DFT results

With DFT (PBEsol), we obtain for rhenium substituting for tungsten (ReW) (6-fold site) in hexagonal W2Hf in P63/mmc, hexagonal (sublattice concentration 1/24) a density of states within about 0.4 eV of the Fermi energy of 0.512 states/eV per atom.
With DFT (PBEsol), we obtain for the (11-20) surface of InGeTe2 in R-3m (4.3 Å film) an E_surf of 0.27 J/m2.
With HSEsol, we obtain for a (100) slab of AgCsBr2 (approx. thickness 10 Å, Li instead of the outermost Ag) an ionization potential (IP) of 6.09 eV.
With DFT-LDA, we obtain for the (101) surface of Sc5Pt4Sn in P4/mmm (12.8 Å film) an electron work function of 3.55 eV.
With r2SCAN+D3(BJ)-ATM, we obtain for phosphorus substituting for carbon (PC) in a sheet of Sc4C2F3 (sublattice concentration 1/8) a density of states within about 0.4 eV of the Fermi energy of 0.299 states/eV per atom.
Calculations on orthorhombic Zn2Ca2S3O in Pmm2, orthorhombic with DFT (PBEsol) yield a formation enthalpy of -1.45 eV atom⁻¹.
With r2SCAN+rVV10, we obtain for iron substituting for aluminum (FeAl) in monoclinic AlLaCa2N in P2/m, monoclinic (sublattice concentration 1/6) an energy of substitution of 2.25 eV.
Calculations on carbon substituting for oxygen (C_O) (site 1 of 2) in trirutile VTa2O6 (sublattice concentration 1/24) with OFR2 (remark: not the ground state) yield a total magnetization of the cell of 9.999 μB and a highest spin moment of any atom of 2.247 μB.
Calculations on Re substituting for Nb in D022 NbAl3 in I4/mmm (1 in 9) with r2SCAN+rVV10 yield an energy of substitution of 1.53 eV.
With HSE06 hybrid DFT, we obtain for sodium substituting for magnesium (NaMg) in tetragonal AlCuMg2Se4 in I-42m, tetragonal (sublattice concentration 1/8) a calculated max. energy gap near E_F of 2.701 eV and a calculated energy gap between occupied and unoccupied states of 0.000 eV.
Calculations on monoclinic K3SiTe3 in C2/m, monoclinic with HSE06 hybrid DFT yield a length of lattice vector a of 9.728 Å, a cell length b of 13.84 Å and a cell parameter along the c axis of 8.930 Å. Measurements on it find a = 9.652, b = 13.621, c = 8.902 Å (on the paper's own axes).
With r2SCAN meta-GGA, we obtain for a monoclinic ordered Mn2Ga0.5Al2.5(100) slab in C2/m, monoclinic (d_slab = 5.9 Å) an E_surf of 1.66 J/m2.
With r2SCAN meta-GGA, we obtain for a neutral Al interstitial in AgAl7 in R-3m (32-atom cell, Ag-rich) (remark: doubtful) a formation energy E_f of 3.86 eV.
Calculations on the (100) surface of LaIr2GaGe in P4/nmm (10.5 Å film) with r2SCAN meta-GGA yield an electron work function of 3.77 eV.
With HSE06 hybrid DFT, we obtain for a rhombohedral Sn2Si7C(11-20) slab in R3m, rhombohedral (d_slab = 5.8 Å) an electron work function of 4.83 eV.
With r2SCAN meta-GGA, we obtain for Ag3Cu2Al3 in R3m a density of states within about 0.4 eV of the Fermi energy of 0.260 states/eV per atom.
With DFT (PBEsol), we obtain for a tetragonal ZnCr4V5(110) slab in P4/mmm, tetragonal (d_slab = 6.2 Å) an electron work function of 4.88 eV.
Calculations on trigonal Al3Pt2 in P-3m1, trigonal with r2SCAN-L yield a density of states within about 0.4 eV of the Fermi energy of 0.195 states/eV per atom.
Calculations on hexagonal Bi2Ge3O9 in P63/m, hexagonal with rev-vdW-DF2 yield a calculated max. energy gap near E_F of 3.132 eV and a calculated energy gap between occupied and unoccupied states of 3.132 eV.
With MACE-MPA-0 (machine-learned potential), we obtain for silver substituting for cadmium (AgCd) in orthorhombic ordered Cd0.4Zn0.6O in Imm2, orthorhombic (sublattice concentration 1/6) an energy of substitution of 2.35 eV.
With r2SCAN+D4, we obtain for a rhombohedral Zn2CdS2Se(11-20) slab in R3m, rhombohedral (d_slab = 7.9 Å) an ionization potential (IP) of 6.15 eV.
With PET-OMat-S (machine-learned potential), we obtain for Ga substituting for Ge in SrMg6Ge2 in P4/mmm (1 in 8) an energy of substitution of 0.22 eV.
With SCAN, we obtain for the (10-11) facet of hexagonal calcium oxide (CaO) in P63/mmc, hexagonal (d_slab = 8.3 Å) an EA of 2.81 eV. As measured, CaO (Fm-3m) has an electron affinity of 1 eV.
Calculations on magnesium substituting for bismuth (MgBi) in monoclinic NbBiBa2O6 in C2/c, monoclinic (sublattice concentration 1/4) with DFT (PBEsol) yield an energy of substitution of -2.71 eV.